Simulation summary

Mo2WNb in Cmm2, +3% uniaxial strain along [100] | PBE | longest Nb bond length in the first coordination shell 3.288 Å | avg. transverse strain εT -0.770 %
NbC in P-6m2 | PBE | lowest zone-center optical phonon frequency (negative if imaginary) 476.8 1/cm
spinel Sn3N4 in Fd-3m | LDA | volume 12.9 Å³ per atom
A15 GaV3 in Pm-3n, spins alternating (111) planes | PBE | magnetization M 0.00 μB/atom
Li3Fe3PdO8 in R-3m, +1.6% biaxial strain in the (0001) plane, other dimensions held | r2SCAN | maximum spin magnetic moment on a single atom 4.120 μB | strain energy 5.106 meV atom⁻¹ | mean in-plane stress (negative in compression) 5.536 GPa
Zr2CaBaO6 in Cmmm | rigid-ion Morse (force field) | energy relative to the P4/mmm phase -7.33 meV atom⁻¹
Ge2WCrTe6, 2D slab | PW91 | magnetization M 0.27 μB/atom
PdNi3Si4 in Pm, +1.5% biaxial strain in the (001) plane | PBEsol | cell parameter a 5.327 Å | b lattice parameter 3.401 Å | c 5.616 Å | density ρ 6.444 g/cm³ | mean NN distance 2.305 Å | min. Pd–1NN distance 2.371 Å
Hf2SrBaO6 in P4/mmm | PBE (remark: doubtful) | directionally averaged hole effective mass (harmonic mean) 1.146 m0
In2Zn2MgO6 in R3m | PBE (remark: doubtful) | directionally averaged hole effective mass (harmonic mean) 2.788 m0
In2Cu3ScO6 in C2/m | PBE | effective mass of electrons 0.54 m0
SnBaCs2I6 in P4/m | PET-OMat-S (machine-learned potential) | volume 53.6 Å³ per atom
FeMg2H6 in Fm-3m | PBE | volume 7.3 Å³ per atom; vs observed: volume = 7.38 Å³/atom (diffraction)
wurtzite AlN in P63mc, -1% biaxial strain in the (0001) plane | PBEsol | strain energy 3.117 meV atom⁻¹ | mean in-plane stress (negative in compression) -4.727 GPa
SrCaNi4As4 in C2/m | SevenNet-0 (machine-learned potential) | volume 17.2 Å³ per atom
Pb3STe2 in I4/mmm, -1.6% biaxial strain in the (001) plane | r2SCAN | effective mass of electrons 0.19 m0
Ge2SeTe in Cm, +1.5% uniaxial strain along [010], other dimensions held | r2SCAN | computed direct band gap 0.758 eV
V2ZrHf2Se10 in R3m | PBE (remark: doubtful: it includes the strain energy of another functional's geometry) | formation enthalpy -0.74 eV atom⁻¹
Sn2HfSiO8 in Cmmm, +1.5% biaxial strain in the (001) plane | PBEsol | lowest zone-center optical phonon frequency (negative if imaginary) 97.15 1/cm | relative permittivity εr (electronic contribution, averaged over directions) 4.437 | static refractive index n(0) averaged over directions 2.106
GaBNSb in Pmm2 | PET-MAD-S 1.6 (machine-learned potential) | volume 17.6 Å³ per atom
Ga4TeSeS2 in P3m1, -2% biaxial strain in the (0001) plane | LDA | computed direct band gap 0.360 eV
AlGaIn2N4 in Cm | vdW-DF2 | directionally averaged hole effective mass (harmonic mean) 0.300 m0
berlinite (AlPO4) in P3_121 | PBEsol | cell parameter a 4.987 Å | c 11.03 Å | density ρ 2.557 g/cm³ | mean NN distance 1.570 Å | min. O–1NN distance 1.534 Å | longest O bond length in the first coordination shell 1.536 Å; vs observed: a = 4.942 Å (berlinite, 298 K, X-ray diffraction), density = 2.56 g/cm³ (trigonal, single crystal, 298 K)
ZnCdTe2 in R3m | PBE+D3 | effective mass of electrons 0.06 m0